1. Sr₂AlNbO₆ (P4/mmm), P4/mmm order with 33% unlike pairs: DFT-r2SCAN theoretical VBM–CBM gap 0.80 eV
2. CV₂ (P3̄m1), +1.2% uniaxial strain along [0001]: HISS volume 10.4 Å3/atom; vs measured: unstrained CV2 (Pbcn): volume = 10.99 Å³/atom (diffraction)
3. Fe₅Co₂Sn (I4/mmm): MS-B86bl DOS within ~0.2 eV of E_F 0.648 states/eV per atom, spin polarization near E_F -46.49 %, maximum site-projected spin moment 2.726 μ_B
4. Ta3SnGe5 (C2): MACE-MPA-0 (machine-learned potential) incompressibility 186 GPa
5. SrCaV₂O₇ (C2): DFT-PBEsol directional harmonic mean hole mass ⟨1/m_h*⟩⁻¹ 3.090 m0, Voigt–Reuss–Hill shear modulus 26.51 GPa, modulus of elasticity (Hill average) 70.51 GPa, Voigt-Reuss-Hill Poisson ratio ν_VRH 0.330, v_L (polycrystal) 5.567 km/s
6. Al₂Ga₂N₂PAs (Cm): WC (remark: doubtful: it includes the strain energy of another functional's geometry) formation energy -0.42 eV per atom
7. Ti₄Pd₂Si₃Ge (Amm2): WC (remark: doubtful: it includes the strain energy of another functional's geometry) formation energy -0.79 eV per atom
8. Sn₅Si₁₀C (P3m1): DFT-HSE06 (remark: doubtful: it includes the strain energy of another functional's geometry) formation energy 0.30 eV per atom
9. Zr₃PdSi₃ (C2/m): DFT-PBEsol formation energy -1.02 eV per atom
10. Sc2W2BC2 (P1): DFT-r2SCAN volume 13.4 Å3/atom
11. BTe (Fmm2): r2SCAN+D3(BJ) volume 20.9 Å3/atom
12. CoNi₂Cu₂Al₅ (P4mm): optB88-vdW DOS within ~0.2 eV of E_F 0.347 states/eV per atom, spin polarization near E_F -0.39 %, maximum site-projected spin moment 0.434 μ_B
13. Ga2In5As2Sb5 (R3m): PET-OMat-S (machine-learned potential) Voigt–Reuss–Hill shear modulus 20.68 GPa, modulus of elasticity (Hill average) 53.04 GPa, c11 72.09 GPa, c12 28.32 GPa, c13 21.01 GPa, c33 80.86 GPa
14. Ti2WPt3 (P3m1), at 12 GPa: DFT-PBEsol dilatation ΔV/V -4.597 %
15. Zr₃AlN (Cmcm), -0.8% biaxial strain in the (010) plane: DFT-r2SCAN lattice parameter a 3.345 Å, lattice parameter b 11.62 Å, c 8.915 Å, density 6.028 g/cm^3, mean nearest-neighbour (NN) spacing 2.388 Å, shortest N–neighbor distance in the first coordination shell 2.260 Å; vs measured: Zr3AlN (Cmcm): a = 3.369, b = 11.498, c = 8.982 Å (single crystal, single-crystal X-ray diffraction, on the paper's own axes)
16. AgTlMnTe2 (F222): DFT-r2SCAN (remark: doubtful: it includes the strain energy of another functional's geometry) formation energy -0.38 eV per atom
17. GeMg₃O₄ (R3̄m): DFT-r2SCAN theoretical smallest valence-to-conduction band gap at the same k-point 2.717 eV
18. SiO₂ (P2₁2₁2₁): DFT-PBEsol volume 14.9 Å3/atom; vs measured: SiO2 (P3221): volume = 12.57 Å³/atom (diffraction)
19. Hf₃Co₂Ni₂Si₅ (Pmm2): DFT-r2SCAN formation energy -0.58 eV per atom
20. Ir₃Co₄Ni (P4mm): MACE-MPA-0 (machine-learned potential) incompressibility 255 GPa
21. C₄Cl₄S₃ (P1̄): HSE06+D3 lattice parameter a 7.868 Å, lattice parameter b 8.060 Å, c 8.757 Å, density 1.910 g/cm^3, mean nearest-neighbour (NN) spacing 1.645 Å, shortest Cl–neighbor distance in the first coordination shell 1.682 Å
22. Rb2Pt3S4 (Fmmm), -3% biaxial strain in the (001) plane: DFT-PBEsol energy difference ΔE with respect to the unstrained lattice 13.38 meV/atom, average of the two in-plane principal stresses (tension taken as positive) -2.853 GPa
23. NbRh₄Al (F4̄3m), on the lattice of NbCo4Al: DFT-HSE06 incompressibility 658 GPa
24. CdZn5S5Se (P3m1): vdW-DF3-opt2 formation energy -0.80 eV per atom